Within DFT (r2SCAN), rutile-type zirconium dioxide [P4_2/mnm, no. 136] is found to have a pressure coefficient dν/dP of the highest optical mode at Γ of 5.47 cm⁻¹ per GPa, a Gruneisen parameter of the highest-frequency Gamma-point phonon of 1.47, a Raman pressure coefficient ∂ω/∂p (highest-frequency Raman line) of 5.47 cm⁻¹ per GPa, a lowest Grüneisen coefficient of Brillouin-zone-centre vibrations with frequencies exceeding 50 cm⁻¹ of -8.60, a hydrostatic bulk modulus of 209 GPa and an ω_max(Γ) without LO-TO splitting of 778 cm^-1. In experiments on ZrO2 (monoclinic, P21/c), the highest zone-centre phonon is 753 cm⁻¹ (powder, Raman spectroscopy).

Within DFT (r2SCAN), AuSr2NaO4 [P4/mmm, no. 123] is found to have a pressure coefficient dν/dP of the highest optical mode at Γ of 5.95 cm⁻¹ per GPa, a Gruneisen parameter of the highest-frequency Gamma-point phonon of 0.81, a Raman pressure coefficient ∂ω/∂p (highest-frequency Raman line) of 5.95 cm⁻¹ per GPa, a lowest Grüneisen coefficient of Brillouin-zone-centre vibrations with frequencies exceeding 50 cm⁻¹ of -3.16, a hydrostatic bulk modulus of 89 GPa and an ω_max(Γ) without LO-TO splitting of 655 cm^-1.

B2 GaNi was studied in DFT (r2SCAN), where its pressure coefficient dν/dP of the highest optical mode at Γ equals 3.00 cm⁻¹ per GPa, its Gruneisen parameter of the highest-frequency Gamma-point phonon equals 2.47, its lowest Grüneisen coefficient of Brillouin-zone-centre vibrations with frequencies exceeding 50 cm⁻¹ equals 2.47, its hydrostatic bulk modulus equals 177 GPa and its ω_max(Γ) without LO-TO splitting equals 214 cm^-1.

CaHF [F-43m] was studied in DFT (r2SCAN), where its pressure coefficient dν/dP of the highest optical mode at Γ equals 15.92 cm⁻¹ per GPa, its Gruneisen parameter of the highest-frequency Gamma-point phonon equals 1.13, its dω/dP of the highest-frequency Raman mode equals 15.92 cm⁻¹ per GPa, its lowest Grüneisen coefficient of Brillouin-zone-centre vibrations with frequencies exceeding 50 cm⁻¹ equals 1.13, its hydrostatic bulk modulus equals 66 GPa and its ω_max(Γ) without LO-TO splitting equals 922 cm^-1.

Within DFT (r2SCAN), CaPb3F8 [Pm-3m] is found to have a pressure coefficient dν/dP of the highest optical mode at Γ of 5.25 cm⁻¹ per GPa, a Gruneisen parameter of the highest-frequency Gamma-point phonon of 1.18, a Raman pressure coefficient ∂ω/∂p (highest-frequency Raman line) of 5.25 cm⁻¹ per GPa, a lowest Grüneisen coefficient of Brillouin-zone-centre vibrations with frequencies exceeding 50 cm⁻¹ of 1.18, a hydrostatic bulk modulus of 79 GPa and an ω_max(Γ) without LO-TO splitting of 351 cm^-1.

sulvanite-type Cu3TaS4 [P-43m] was studied in DFT (r2SCAN), where its pressure coefficient dν/dP of the highest optical mode at Γ equals -0.62 cm⁻¹ per GPa, its Gruneisen parameter of the highest-frequency Gamma-point phonon equals -0.06, its Raman pressure coefficient ∂ω/∂p (highest-frequency Raman line) equals -0.62 cm⁻¹ per GPa, its lowest Grüneisen coefficient of Brillouin-zone-centre vibrations with frequencies exceeding 50 cm⁻¹ equals -0.06, its hydrostatic bulk modulus equals 42 GPa and its ω_max(Γ) without LO-TO splitting equals 420 cm^-1. Experimentally, Cu3TaS4 (P-43m) has a highest zone-centre phonon of 413 cm⁻¹ (nanostructure, Raman).

Within DFT (r2SCAN), Zr2LiS4 [Fd-3m, no. 227] is found to have a pressure coefficient dν/dP of the highest optical mode at Γ of 17.45 cm⁻¹ per GPa, a Gruneisen parameter of the highest-frequency Gamma-point phonon of 2.91, a Raman pressure coefficient ∂ω/∂p (highest-frequency Raman line) of 17.45 cm⁻¹ per GPa, a lowest Grüneisen coefficient of Brillouin-zone-centre vibrations with frequencies exceeding 50 cm⁻¹ of -0.22, a hydrostatic bulk modulus of 61 GPa and an ω_max(Γ) without LO-TO splitting of 364 cm^-1.

Within DFT (r2SCAN), HfCa2NF5 [Imm2, no. 44] is found to have a pressure coefficient dν/dP of the highest optical mode at Γ of 5.31 cm⁻¹ per GPa, a Gruneisen parameter of the highest-frequency Gamma-point phonon of 0.87, a dω/dP of the highest-frequency Raman mode of 5.31 cm⁻¹ per GPa, a lowest Grüneisen coefficient of Brillouin-zone-centre vibrations with frequencies exceeding 50 cm⁻¹ of 0.48, a hydrostatic bulk modulus of 100 GPa and an ω_max(Γ) without LO-TO splitting of 611 cm^-1.

Within DFT (r2SCAN), ThLa2O4Se [P4/mmm, no. 123] is found to have a pressure coefficient dν/dP of the highest optical mode at Γ of 3.88 cm⁻¹ per GPa, a Gruneisen parameter of the highest-frequency Gamma-point phonon of 0.66, a Raman pressure coefficient ∂ω/∂p (highest-frequency Raman line) of 3.88 cm⁻¹ per GPa, a lowest Grüneisen coefficient of Brillouin-zone-centre vibrations with frequencies exceeding 50 cm⁻¹ of 0.66, a hydrostatic bulk modulus of 98 GPa and an ω_max(Γ) without LO-TO splitting of 573 cm^-1.

Within DFT (r2SCAN), boron trioxide [Fdd2, no. 43] is found to have a pressure coefficient dν/dP of the highest optical mode at Γ of 14.30 cm⁻¹ per GPa, a Gruneisen parameter of the highest-frequency Gamma-point phonon of 0.13, a Raman pressure coefficient ∂ω/∂p (highest-frequency Raman line) of 14.30 cm⁻¹ per GPa, a lowest Grüneisen coefficient of Brillouin-zone-centre vibrations with frequencies exceeding 50 cm⁻¹ of -1.97, a hydrostatic bulk modulus of 14 GPa and an ω_max(Γ) without LO-TO splitting of 1530 cm^-1.

BiCa4AsI2 [R-3m, no. 166] was studied in r²SCAN+rVV10, where its pressure coefficient dν/dP of the highest optical mode at Γ equals 6.05 cm⁻¹ per GPa, its Gruneisen parameter of the highest-frequency Gamma-point phonon equals 0.84, its Raman pressure coefficient ∂ω/∂p (highest-frequency Raman line) equals 6.05 cm⁻¹ per GPa, its lowest Grüneisen coefficient of Brillouin-zone-centre vibrations with frequencies exceeding 50 cm⁻¹ equals 0.84 and its hydrostatic bulk modulus equals 31 GPa.

alpha-quartz silicon dioxide was studied in DFT (r2SCAN), where its pressure coefficient dν/dP of the highest optical mode at Γ equals -3.36 cm⁻¹ per GPa, its Gruneisen parameter of the highest-frequency Gamma-point phonon equals -0.11, its Raman pressure coefficient ∂ω/∂p (highest-frequency Raman line) equals -3.36 cm⁻¹ per GPa, its lowest Grüneisen coefficient of Brillouin-zone-centre vibrations with frequencies exceeding 50 cm⁻¹ equals -0.52, its hydrostatic bulk modulus equals 39 GPa and its ω_max(Γ) without LO-TO splitting equals 1163 cm^-1. When it is measured, the highest zone-centre phonon is 1157 cm⁻¹ (1.5 K, infrared reflectivity fit).

Within DFT (r2SCAN), marcasite-type ruthenium ditelluride is found to have a pressure coefficient dν/dP of the highest optical mode at Γ of 3.63 cm⁻¹ per GPa, a Gruneisen parameter of the highest-frequency Gamma-point phonon of 1.77, a Raman pressure coefficient ∂ω/∂p (highest-frequency Raman line) of 3.03 cm⁻¹ per GPa, a lowest Grüneisen coefficient of Brillouin-zone-centre vibrations with frequencies exceeding 50 cm⁻¹ of 0.38, a hydrostatic bulk modulus of 115 GPa and an ω_max(Γ) without LO-TO splitting of 235 cm^-1. In the lab, RuTe2 (Pa-3) shows a highest zone-centre phonon of 247 cm⁻¹ (single crystal, 80 K, far-infrared reflectance peak).

Within DFT (r2SCAN), Li2NiP2 [I-4m2] is found to have a pressure coefficient dν/dP of the highest optical mode at Γ of 7.72 cm⁻¹ per GPa, a Gruneisen parameter of the highest-frequency Gamma-point phonon of 1.16, a Raman pressure coefficient ∂ω/∂p (highest-frequency Raman line) of 7.72 cm⁻¹ per GPa, a lowest Grüneisen coefficient of Brillouin-zone-centre vibrations with frequencies exceeding 50 cm⁻¹ of 1.14 and a hydrostatic bulk modulus of 81 GPa.

Within DFT (r2SCAN), Nb3YS6 [R32, no. 155] is found to have a pressure coefficient dν/dP of the highest optical mode at Γ of 5.29 cm⁻¹ per GPa, a Gruneisen parameter of the highest-frequency Gamma-point phonon of 1.14, a Raman pressure coefficient ∂ω/∂p (highest-frequency Raman line) of 5.29 cm⁻¹ per GPa, a lowest Grüneisen coefficient of Brillouin-zone-centre vibrations with frequencies exceeding 50 cm⁻¹ of 0.46, a hydrostatic bulk modulus of 90 GPa and an ω_max(Γ) without LO-TO splitting of 417 cm^-1.

RhP3 [Im-3] was studied in DFT (r2SCAN), where its pressure coefficient dν/dP of the highest optical mode at Γ equals 3.66 cm⁻¹ per GPa, its Gruneisen parameter of the highest-frequency Gamma-point phonon equals 1.24, its Raman pressure coefficient ∂ω/∂p (highest-frequency Raman line) equals 4.40 cm⁻¹ per GPa, its lowest Grüneisen coefficient of Brillouin-zone-centre vibrations with frequencies exceeding 50 cm⁻¹ equals -0.06, its hydrostatic bulk modulus equals 162 GPa and its ω_max(Γ) without LO-TO splitting equals 478 cm^-1.